Task: estimate the PET-OMat-S (machine-learned potential) result for orthorhombic CoRh₂Ir (Pmm2).
Answer: shear modulus (VRH average) 112.4 GPa, VRH Young's modulus 288.3 GPa, highest Γ-point phonon frequency of the simulation cell 234.3 cm⁻¹ and enthalpy of mixing ΔH_mix from the Pmm2 end members Co₃Ir and Rh₃Ir 1.135 meV per atom

Task: estimate the PET-OMAD-S (machine-learned potential) result for monoclinic Mg₂Zn₂SeTe₃ (Pm).
Answer: shear modulus (VRH average) 16.51 GPa, VRH Young's modulus 43.81 GPa and highest Γ-point phonon frequency of the simulation cell 291.3 cm⁻¹

Q: What does SevenNet-l3i5 (machine-learned potential) give for tetragonal CoAl₆ (I4/mmm)?
A: The shear modulus (VRH average) is 27.59 GPa, the VRH Young's modulus is 76.13 GPa, the elastic stiffness coefficient c11 is 176.6 GPa, the elastic stiffness coefficient c12 is 110.6 GPa, the elastic stiffness coefficient c13 is 76.32 GPa and the elastic stiffness coefficient c33 is 114.4 GPa.

Task: estimate the PET-MAD-S 1.6+D3(BJ) (machine-learned potential) result for monoclinic Sb₄SSe₂Te₃ (Cm).
Answer: shear modulus (VRH average) 17.78 GPa and VRH Young's modulus 44.09 GPa

Task: estimate the PET-OMat-S (machine-learned potential) result for rhombohedral EuSrAsI (R3m).
Answer: shear modulus (VRH average) 17.24 GPa, VRH Young's modulus 42.50 GPa, elastic stiffness coefficient c11 54.91 GPa, elastic stiffness coefficient c12 14.45 GPa, elastic stiffness coefficient c13 15.39 GPa and elastic stiffness coefficient c33 40.04 GPa

Task: estimate the PET-MAD-S 1.6 (machine-learned potential) result for triclinic In₂AlGa₂As₅ (P1).
Answer: shear modulus (VRH average) 34.01 GPa, VRH Young's modulus 85.95 GPa, highest Γ-point phonon frequency of the simulation cell 336.8 cm⁻¹ and enthalpy of mixing ΔH_mix from the C2 end members In₂Ga₃As₅ and In₂Al₃As₅ 1.087 meV per atom

As measured, AlCo (Pm-3m) has a Young's modulus of 294 GPa (B2) and a Debye temperature of 630 K (calorimetric, adiabatic low-temperature calorimetry).
Q: What does EAM (force field) give for B2 AlCo (Pm-3m)?
A: The shear modulus (VRH average) is 30.31 GPa, the VRH Young's modulus is 84.44 GPa, the Poisson's ratio from the Hill-averaged bulk and shear moduli is 0.393, the speed of sound (longitudinal, polycrystalline) is 5.612 km s⁻¹, the transverse elastic wave velocity in the polycrystal is 2.357 km s⁻¹ and the elastic-constant Debye temperature TD is 336.9 K.

Task: estimate the PET-MAD-S 1.6 (machine-learned potential) result for triclinic Cd₈Zn₄SeS₇Te₄ (P1).
Answer: shear modulus (VRH average) 17.15 GPa, VRH Young's modulus 46.44 GPa, highest Γ-point phonon frequency of the simulation cell 302.7 cm⁻¹ and enthalpy of mixing ΔH_mix from the Cm end members Cd₂ZnSe₂Te and Cd₂ZnS₂Te -3.264 meV per atom

Q: What does MACE-MPA-0+D3(BJ) (machine-learned potential) give for orthorhombic Ti₂N₂O (Cmc2₁)?
A: The shear modulus (VRH average) is 23.40 GPa and the VRH Young's modulus is 55.85 GPa.

Q: What does PET-OMat-S (machine-learned potential) give for orthorhombic ZrTiSi₂ (Pmn2₁)?
A: The shear modulus (VRH average) is 87.86 GPa, the VRH Young's modulus is 218.0 GPa, the Poisson's ratio from the Hill-averaged bulk and shear moduli is 0.240, the speed of sound (longitudinal, polycrystalline) is 7.208 km s⁻¹, the transverse elastic wave velocity in the polycrystal is 4.213 km s⁻¹ and the elastic-constant Debye temperature TD is 547.8 K.

Task: estimate the PET-MAD-S 1.6 (machine-learned potential) result for K3AuSi3Ge (Pmn21).
Answer: shear modulus (VRH average) 10.40 GPa, VRH Young's modulus 27.19 GPa, highest Γ-point phonon frequency of the simulation cell 427.9 cm⁻¹, enthalpy of mixing ΔH_mix from the Pmmn end members K₃AuGe₄ and K₃AuSi₄ 5.761 meV per atom, Poisson's ratio from the Hill-averaged bulk and shear moduli 0.308 and speed of sound (longitudinal, polycrystalline) 3.355 km s⁻¹

Task: estimate the MACE-MPA-0+D3(BJ) (machine-learned potential) result for orthorhombic HfSnSi₂O₈ (Immm).
Answer: shear modulus (VRH average) 130.8 GPa, VRH Young's modulus 331.3 GPa, highest Γ-point phonon frequency of the simulation cell 864.2 cm⁻¹, Poisson's ratio from the Hill-averaged bulk and shear moduli 0.266, speed of sound (longitudinal, polycrystalline) 7.871 km s⁻¹ and transverse elastic wave velocity in the polycrystal 4.444 km s⁻¹